First-principles data

PBEsol run on Heusler Co2FeGe finished: ρ = 8.996 g/cm³, mean nearest-neighbour distance = 2.453 angstrom, lattice constant a = 5.666 angstrom, mean Ge-site bond distance (CN = 8) = 2.453 angstrom; vs observed: a = 5.743 Å (powder X-ray diffraction)
PBE run on titanium platinum nickel silicide (TiPtNi2Si4) (space group Pm, monoclinic), at 10 GPa finished: DOS near E_F (about ±0.2 eV) = 0.527 states/eV per atom
PBEsol run on TiSiC2 (space group R3m), on the lattice of ZrSiC2 finished: calculated direct band gap = 1.262 eV
r²SCAN run on Ga6TeSe2S3, sheet, +1.6% uniaxial strain along a shortest lattice vector (remark: doubtful) finished: electron affinity = 4.05 eV
PBE run on Au-Ag-Sn-In compound AuAgSn2In2 (space group P-6m2, hexagonal) finished: ΔH_f = 0.01 eV/atom
MACE-MPA-0 (machine-learned potential) run on V-Mn-Fe compound VMnFe4 (space group P-6m2, hexagonal) finished: shear modulus (VRH average) = 74.64 GPa, Hill-averaged Young's modulus = 186.0 GPa, stiffness matrix element C11 = 241.9 GPa, stiffness matrix element C12 = 74.60 GPa, stiffness matrix element C13 = 60.49 GPa, stiffness matrix element C33 = 226.8 GPa
HSE06@PBE run on indium aluminum arsenide (In2AlAs3) (space group I-4m2, tetragonal), -3% uniaxial strain along [110], other dimensions held finished: calculated VBM–CBM gap = 1.03 eV
PBEsol run on Mn-Fe-Ni compound MnFe2Ni5 (space group C222, orthorhombic) finished: cell volume per atom = 10.9 Å³ per atom